Computed values

At the HSE06 level, Bi2AgPd9 [P4/mmm, No. 123] shows a volume of 16.6 Å³ per atom.
At the HSEsol level, WZr8 [I4/mmm, No. 139] shows a volume of 21.7 Å³ per atom.
At the HSE06 level, Pt16BiP [C2/m] shows a volume of 15.7 Å³ per atom.
According to r2SCAN, InRu4Zr5 [P4/mmm, No. 123] (-1.2% axial strain in the [100] direction) has a volume of 18.2 Å³ per atom.
According to PBEsol, hexagonal Pd2Si (+2% biaxial strain parallel to (10-10)) has a volume of 14.1 Å³ per atom. Experiment gives unstrained Pd2Si (P-62m) a volume of 13.94 Å³/atom (diffraction).
At the PBEsol level, CdZrN2 [P3m1] shows a volume of 13.6 Å³ per atom.
According to PET-OMAD-S+D3(BJ) (machine-learned potential), Mo2WSe6 [P-6m2, No. 187] (-3% biaxial strain parallel to (0001)) has a volume of 18.4 Å³ per atom.
According to r2SCAN, ScBaB2O6 [R-3, No. 148] has a volume of 13.1 Å³ per atom.
At the MACE-MPA-0 (machine-learned potential) level, Ti2ScSrBa2O9 [P-3m1, No. 164] shows a volume of 13.4 Å³ per atom.
According to HSE06, Na3LaCl6 [R3] has a volume of 28.1 Å³ per atom.
At the rev-vdW-DF2 level, 1T-HfSe2 [P-3m1, No. 164] (+1.5% axial strain in the [1-100] direction) shows a volume of 25.1 Å³ per atom.
At the PBEsol level, Pb2BaNa2Te4 [C2/m, No. 12] shows a volume of 35.5 Å³ per atom.
At the r2SCAN+D3(BJ) level, Pt2Sn3Te10 [P-3m1, No. 164] shows a volume of 29.0 Å³ per atom.
According to r2SCAN, PbSn3Lu4O14 [R-3m, No. 166] has a volume of 12.7 Å³ per atom.
At the HSE06 level, Al2GaP3 [Cc, No. 9] (-2% axial strain in the [100] direction) shows a volume of 20.2 Å³ per atom.
According to r2SCAN-L, WC-type ZrTe (+1.2% axial strain in the [11-20] direction) has a volume of 24.5 Å³ per atom. Measurements on unstrained ZrTe (P-6m2) find a volume of 23.68 Å³/atom (diffraction).